When PdC2O4 (P2_1/c, monoclinic) (cell parameters taken from NiC2O4) is calculated with WC, the density of states within about 0.4 eV of the Fermi level is 0.284 states/eV per atom. When Ga2B3N5 (Cm) is calculated with evGW0@PBEsol, the calculated smallest direct gap is 5.113 eV. We ran HSE06 on CsGeO6Cl (P312, trigonal) (+1.6% uniaxial deformation along [11-20], cell otherwise fixed) and found that its calculated band gap is 4.1 eV. We ran r²SCAN on B5AlN4P2 (R3, rhombohedral) (biaxially strained by +0.5% in the (0001) plane) and found that its volume is 9 Å³/atom. We ran HSE06 on Mn2B (dimanganese boride) (I4/mcm, tetragonal) and found that its calculated band gap is 0.0 eV. In experiments on Mn2B (phase not stated), the band gap is 0 eV (a metal, no gap). We ran GGA-PBEsol on In5CuAg4 (P3m1, trigonal) and found that its calculated band gap is 0.0 eV. When MgRaAsH (P3m1, trigonal) is calculated with GGA-PBEsol, the lowest optical phonon at the zone centre (negative if imaginary) is 89.04 cm⁻¹. When ζ-V4C3 is calculated with r²SCAN, the density of states within about 0.2 eV of the Fermi level is 0.465 states/eV per atom, the shear modulus (Hill average) is 169.1 GPa, the Young's modulus (Hill average) is 420.2 GPa, the elastic constant C11 is 552.9 GPa, the elastic constant C12 is 137.4 GPa and the elastic constant C13 is 137.0 GPa. When BiSc3SeO5 (P2_1/m, monoclinic) is calculated with MACE-MPA-0 (machine-learned potential) (remark: without LO-TO splitting), the highest zone-center phonon frequency is 624 cm-1. We ran r2SCAN+rVV10+SOC on C7H3F2Bi (P2_1/m, monoclinic) and found that its formation energy is -0.1 eV/atom. We ran PET-OMat-S (machine-learned potential) on In4CsI5 (R-3m, rhombohedral) and found that its shear modulus (Hill average) is 5.09 GPa, its Young's modulus (Hill average) is 13.40 GPa, its elastic constant C11 is 19.44 GPa, its elastic constant C12 is 7.66 GPa, its elastic constant C13 is 10.28 GPa and its elastic constant C33 is 14.69 GPa. We ran r²SCAN on Ni2PtFeMn2 (P3m1, trigonal) and found that its volume is 13 Å³/atom. When Co3FeSi2 (C2/m, monoclinic) is calculated with PBEsol+DMFT, the largest lasting moment of a d shell in the paramagnet is 2.185 μB and the largest instantaneous moment of a d shell is 2.481 μB. We ran r2SCAN+D3(BJ) on C10H10Cl2HgN6O2 (P-1, triclinic) and found that its calculated band gap is 2.6 eV. When Al4CdP4Te (R3m, rhombohedral) is calculated with GGA-PBEsol, the formation energy is -0.4 eV/atom. When AgK5O2Se (P4/mmm, tetragonal) is calculated with AM05, the volume is 29 Å³/atom. We ran WC on TiPbBa2O6 (Fm-3m, cubic) (biaxially strained by +3% in the (001) plane) and found that its hole mass (harmonic mean over directions) is 1.183 m_e, its energy relative to the unstrained cell is 21.12 meV/atom and its mean in-plane stress, positive in tension is 7.658 GPa. When CsTaCl6 (cesium hexachlorotantalate) (F-43m, cubic) is calculated with GGA-PBEsol, the lowest optical phonon at the zone centre (negative if imaginary) is 32.74 cm⁻¹, the mean electronic relative permittivity is 2.858, the long-wavelength refractive index (mean over directions) is 1.691 and the birefringence (extraordinary less ordinary index) is 0.000. We ran r²SCAN on Al4In2N5Sb (P3m1, trigonal) and found that its density of states within about 0.4 eV of the Fermi level is 0.104 states/eV per atom. When IrCu2Al4 (Cmmm) (at 1.5 GPa) is calculated with HSE06, the density of states within about 0.2 eV of the Fermi level is 0.194 states/eV per atom. When Sc5YSiSe3S2 (Cm, monoclinic) is calculated with WC, the density of states within about 0.4 eV of the Fermi level is 0.461 states/eV per atom. We ran GGA-PBEsol on AlCuV (P4/nmm, tetragonal) (biaxially strained by -1.5% in the (100) plane) and found that its density of states within about 0.2 eV of the Fermi level is 0.554 states/eV per atom, its energy relative to the unstrained cell is 4.355 meV/atom and its mean in-plane stress, positive in tension is -3.190 GPa. We ran PET-OMat-S (machine-learned potential) on body-centered cubic yttrium (under 2 GPa pressure) and found that its volume is 31 Å³/atom. In the lab, Y (P63/mmc) at ambient pressure shows a volume of 33.79 Å³/atom (diffraction). When PtRbO6I (P312, trigonal) is calculated with TM, the volume is 17 Å³/atom.